Calculated properties

GGA-PBEsol run on MoPb2 intermetallic (P3_112) finished: a-axis lattice constant = 5.440 angstrom, lattice parameter c = 7.564 angstrom
GGA-PBE run on magnesium cadmium zinc oxide MgCd2Zn3O6 (P3m1) finished: a-axis lattice constant = 3.379 angstrom, lattice parameter c = 16.70 angstrom
GGA-PBEsol run on Sn3SiO8 (Cmmm) finished: a-axis lattice constant = 6.532 angstrom, unit-cell parameter b = 6.544 angstrom, lattice parameter c = 6.177 angstrom
r²SCAN run on Ga2AsSb (Pmm2), tin-for-arsenic substitution (site 3 of 3), x_Sn = 16.7% finished: a-axis lattice constant = 4.190 angstrom, unit-cell parameter b = 4.189 angstrom, lattice parameter c = 17.92 angstrom, average distance from the dopant site to its 4 nearest neighbors = 2.610 angstrom, ΔV/V (per-atom volumes) = 1.949 %
GGA-PBEsol run on SrGaGeH (P3m1) finished: a-axis lattice constant = 4.198 angstrom, lattice parameter c = 4.864 angstrom, ρ = 5.168 g/cm³, mean separation ⟨d⟩ between strontium and its 3 closest neighbors = 2.457 angstrom
GGA-PBE run on ScInSiGeO7 (P1), fluorine-for-oxygen substitution (site 2 of 7), substituted fraction x = 1/21 finished: a-axis lattice constant = 4.888 angstrom, unit-cell parameter b = 5.553 angstrom, lattice parameter c = 5.547 angstrom, average distance from the dopant site to its nearest neighbor = 1.825 angstrom, ΔV/V (per-atom volumes) = 2.419 %
GGA-PBE run on PtS2, sheet finished: a-axis lattice constant = 3.571 angstrom, out-of-plane distance between the outermost atoms = 2.456 angstrom
GGA-PBE run on SrI2 (Pnma) finished: a-axis lattice constant = 12.57 angstrom, unit-cell parameter b = 5.035 angstrom, lattice parameter c = 8.511 angstrom; vs experiment: a = 12.328, b = 4.92, c = 8.384 Å (diffraction, on the paper's own axes)
GGA-PBEsol run on Ni, (111) film, about 10 Å thick finished: a-axis lattice constant = 2.451 angstrom, average nearest-neighbor distance = 2.435 angstrom, out-of-plane distance between the outermost atoms = 7.953 angstrom
GGA-PBE run on NaS2 (I-42d) finished: a-axis lattice constant = 9.686 angstrom, lattice parameter c = 11.95 angstrom; vs experiment: a = 9.596, c = 11.788 Å (tetragonal)
GGA-PBE run on hafnium titanium niobium nitride Hf2TiNb3N6 (P3m1), oxygen-for-nitrogen substitution (site 3 of 6), x_O = 16.7% finished: a-axis lattice constant = 3.028 angstrom, lattice parameter c = 16.64 angstrom, average distance from the dopant site to its 6 nearest neighbors = 2.308 angstrom, ΔV/V (per-atom volumes) = 1.049 %
GGA-PBEsol run on MnS (R-3m), P substituting for S, 1 in 14 finished: a-axis lattice constant = 3.561 angstrom, lattice parameter c = 8.592 angstrom, average distance from the dopant site to its 6 nearest neighbors = 2.392 angstrom, ΔV/V (per-atom volumes) = -1.561 %
GGA-PBEsol run on TaNbP2 (Pmm2), S substituting for P (next to 2 Nb and 4 Ta), 25% S finished: a-axis lattice constant = 3.289 angstrom, unit-cell parameter b = 3.284 angstrom, lattice parameter c = 5.699 angstrom, average distance from the dopant site to its 6 nearest neighbors = 2.513 angstrom, ΔV/V (per-atom volumes) = -0.789 %
GGA-PBEsol run on Cu2NI (C2) finished: a-axis lattice constant = 5.058 angstrom, unit-cell parameter b = 5.064 angstrom, lattice parameter c = 6.532 angstrom, ρ = 5.762 g/cm³, average nearest-neighbor distance = 2.028 angstrom, conventional unit-cell parameter β = 112.6 degrees
GGA-PBEsol run on tetragonal SrHfO3 (I4/mcm), P substituting for O (6-fold site), 1 in 18 finished: a-axis lattice constant = 5.704 angstrom, lattice parameter c = 8.606 angstrom, average distance from the dopant site to its 2 nearest neighbors = 2.470 angstrom, ΔV/V (per-atom volumes) = 4.187 %
GGA-PBEsol run on Ti2HgSn intermetallic (Pmmm) finished: a-axis lattice constant = 2.990 angstrom, unit-cell parameter b = 4.128 angstrom, lattice parameter c = 5.899 angstrom, ρ = 9.467 g/cm³, average nearest-neighbor distance = 2.934 angstrom, separation of the closest pair of atoms = 2.925 angstrom